MgGe2ZrO5 (P3m1), +0.75% biaxial strain in the (0001) plane | rVV10 (remark: doubtful) | conduction-band effective mass 0.79 m_0
CrFeZnGa (P4mm) | SevenNet-0 (machine-learned potential) | formation enthalpy 0.0 eV atom⁻¹
Mn2P2S3Se3 (R3), +3% biaxial strain in the (0001) plane | r²SCAN0 | calculated E_g (direct) 3.392 eV | largest atomic spin magnetic moment 4.537 μ_B [lab value: unstrained MnPS1.5Se1.5 (alloy, layered rhombohedral, MnPSe3 type, R-3): ordered moment 4.37 μB (for Mn, 15 K, neutron magnetic PDF)]
CdRuAs2 (R3m) | DFT-PBE | mean density of states in a window of roughly ±0.2 eV centred on E_F 0.834 states/eV per atom | average electron speed at the Fermi level 3.548 10⁵ m/s
Cd5HgS2Se4 (P3m1), +2.4% biaxial strain in the (0001) plane, other dimensions held | DFT (LDA) | strain energy 11.98 meV/atom | avg. in-plane stress (+ = tension) 2.916 GPa
Na2ZnGeO4 (C222_1) | DFT-PBE | calculated E_gap 2.7 eV
Lu5Cr6In11 (Amm2) | DFT-PBE | formation enthalpy 0.0 eV atom⁻¹
Sr2ZrTiO6 (P4/mmm) | DFT-PBE | formation enthalpy -3.2 eV atom⁻¹
Hg2ClI (I4mm), +1% uniaxial strain along [110] | PBEsol+D3 | calculated E_gap 1.8 eV
ordered Cd0.5Hg0.5Te (P3m1), +1.5% biaxial strain in the (0001) plane, other dimensions held | PET-MAD-S 1.6+D3(BJ) (machine-learned potential) (remark: without LO-TO splitting) | maximum zone-center phonon frequency (no LO-TO splitting) 140 cm-1
chalcopyrite CdGeAs2, +1.5% biaxial strain in the (001) plane | DFT-PBEsol | calculated E_gap 0.0 eV [lab value: unstrained CdGeAs2 (I-42d): band gap 0.57 eV]
Zr2InB (P6_3/mmc) | TPSS | mean density of states in a window of roughly ±0.2 eV centred on E_F 0.685 states/eV per atom
1T-TiSe2 | r²SCAN+D3(BJ) | V/N 22 Å3/atom [lab value: volume 21.80 Å³/atom (diffraction)]
SrAl2TiO6 (P4/mmm) | DFT-PBE | conduction-band effective mass 0.94 m_0
rutile SnO2 (P42/mnm) | rigid-ion Morse (force field) | softest optical mode frequency at q = 0 (negative if unstable) 171.5 cm-1
Pd2NiAg2Cu7 (Pmm2) | EAM (force field) | bulk modulus 124 GPa